1. CsNbF6 (R-3, no. 148): DFT-PBEsol mean atomic volume 18.7 A^3/atom [expt.: volume = 18.22 Å³/atom (diffraction)]